DFT results

We ran DFT (PBEsol) on a (100)-oriented film of Te (about 11 Å thick, with S for the outermost Te) (remark: doubtful) and found that its workfunction is 5.67 eV.
We ran DFT (PBE) on the (010) surface plane of orthorhombic ordered W0.5Mo0.5 in Cmmm, orthorhombic (6.8 Å film) and found that its electronic DOS in a window of about ±0.2 eV centered on the Fermi energy is 0.908 states/eV per atom.
Experiment gives C (graphene) a work function of 4.79 eV (quasi-free-standing monolayer on SiC, hydrogen-intercalated). When an atomically thin sheet of rhombohedral C in R-3m, rhombohedral (3 layers) is calculated with rev-vdW-DF2, the workfunction is 4.46 eV.
As measured, bulk SiO2 (P42/mnm) has an optical gap of 8.75 eV (single crystal, 290 K, optical absorption threshold). We ran HSE06@PBE on the (010) surface of SiO2 in Pna21 (14.1 Å film) and found that its theoretical direct band gap is 5.710 eV.